DFT results

MACE-MPA-0 (machine-learned potential) gives a neutral Ga vacancy in TaRhCuGa (F-43m) (32-atom cell, from the pure elements) a formation energy E_f of 1.57 eV.
HSE06 gives a Si substitutional on Al (10-fold site) in ScV4Al8 (I4/mmm) (substituted fraction x = 1/16) an energy of substitution of -0.39 eV.
r²SCAN predicts that the LaRuCoB2 (100) surface (I-4m2) (9.4 Å thin film) has a specific surface energy of 2.24 J m-2.
MS1 predicts that the WInO4 (001) surface (P2_1/c) (8.0 Å thin film) (remark: doubtful: it includes the strain energy of another functional's geometry) has a specific surface energy of 0.85 J m-2.
r²SCAN gives a neutral Au-on-Ag antisite in AuAgCuIn3 (C2/m) (36-atom cell) an average outward displacement of the defect's nearest neighbors of -0.002 Å and a maximum host-atom displacement of 0.043 Å.
HSE12 predicts that Bi2OS2 (P4/nmm) has a calculated band gap of 1.62 eV. In the lab, Bi2OS2 (P4/nmm) shows a band gap of 0.99 eV (tetragonal layered, CeOBiS2 type, powder, diffuse reflectance).
r²SCAN gives a Ti substitutional on Mo in MoP2 (Cmc2_1) (substituted fraction x = 1/12) an electronic DOS in a window of about ±0.4 eV centered on the Fermi energy of 0.209 states/eV per atom.
SevenNet-0+D3(BJ) (machine-learned potential) gives a Mg substitutional on Ga (site 1 of 2) in Ga2Al3P3Sb2 (Cm) (substituted fraction x = 1/6) an energy of substitution of -0.31 eV.